DFT results

According to PBE, Sr2Hg4CdSn in R-3m (remark: without LO-TO splitting) has a maximum zone-center phonon frequency (no LO-TO splitting) of 109 1/cm.

At the SevenNet-l3i5 (machine-learned potential) level, ZnMg5Se6 in R3 (remark: without LO-TO splitting) shows a maximum zone-center phonon frequency (no LO-TO splitting) of 290 1/cm.

At the r2SCAN level, Al2In3P4Sb in Cm (remark: without LO-TO splitting) shows a maximum zone-center phonon frequency (no LO-TO splitting) of 425 1/cm.

According to PET-OMat-S (machine-learned potential), InTi3 in Pm-3m (remark: without LO-TO splitting) has a maximum zone-center phonon frequency (no LO-TO splitting) of 236 1/cm.

According to r2SCAN, Fe2Mn in P-3m1 (remark: without LO-TO splitting) has a maximum zone-center phonon frequency (no LO-TO splitting) of 296 1/cm.

According to SevenNet-l3i5 (machine-learned potential), CdPbSiTe4 in R3m (remark: without LO-TO splitting) has a maximum zone-center phonon frequency (no LO-TO splitting) of 247 1/cm.

At the PBE level, SrTiO3 (strontium titanium oxide) in Amm2 (under uniaxial strain of -3% in the [001] direction) (remark: without LO-TO splitting) shows a maximum zone-center phonon frequency (no LO-TO splitting) of 543 1/cm. Experiment gives unstrained SrTiO3 (cubic perovskite, Pm-3m) a highest zone-centre phonon of 546 cm⁻¹ (earlier experimental reports).

At the PBE level, PbCsClI2 in Pmmm (remark: without LO-TO splitting) shows a maximum zone-center phonon frequency (no LO-TO splitting) of 89 1/cm.

At the PET-OMat-S (machine-learned potential) level, CoCuAg in P3m1 (remark: not the ground state; without LO-TO splitting) shows a maximum zone-center phonon frequency (no LO-TO splitting) of 232 1/cm.

According to CHGNet 0.3.0 (machine-learned potential), AlSc4N5 in I4/mmm (at 5 GPa) (remark: without LO-TO splitting) has a maximum zone-center phonon frequency (no LO-TO splitting) of 675 1/cm.

According to GFN1-xTB (tight binding), MoWS2Se2 in P-6m2 (under biaxial strain of -1.2% in the (0001) plane) (remark: doubtful: it relaxed to a cell whose proportions differ from the given one's by over 8%; without LO-TO splitting) has a maximum zone-center phonon frequency (no LO-TO splitting) of 444 1/cm.

According to MACE-MPA-0+D3(BJ) (machine-learned potential), YNbO4 (yttrium orthoniobate) in P-4m2 (remark: without LO-TO splitting) has a maximum zone-center phonon frequency (no LO-TO splitting) of 647 1/cm. When YNbO4 (M fergusonite (monoclinic), C2/c) is measured, the highest zone-centre phonon is 815 cm⁻¹ (powder, Raman-active modes only, Raman spectroscopy).

According to PET-OMat-S (machine-learned potential), TiBiO3 in R3m (remark: without LO-TO splitting) has a maximum zone-center phonon frequency (no LO-TO splitting) of 473 1/cm.

At the PBEsol level, Al4NiPt3 in R3 (under biaxial strain of -0.5% in the (0001) plane) (remark: without LO-TO splitting) shows a maximum zone-center phonon frequency (no LO-TO splitting) of 378 1/cm.

At the r2SCAN level, rock-salt rubidium chloride in Fm-3m (using the KCl cell parameters) (remark: without LO-TO splitting) shows a maximum zone-center phonon frequency (no LO-TO splitting) of 168 1/cm. In experiments on RbCl (Fm-3m), the highest zone-centre phonon is 118 cm⁻¹ (film, far-infrared transmission).

At the PBEsol level, cristobalite-type boron arsenate (remark: without LO-TO splitting) shows a maximum zone-center phonon frequency (no LO-TO splitting) of 941 1/cm.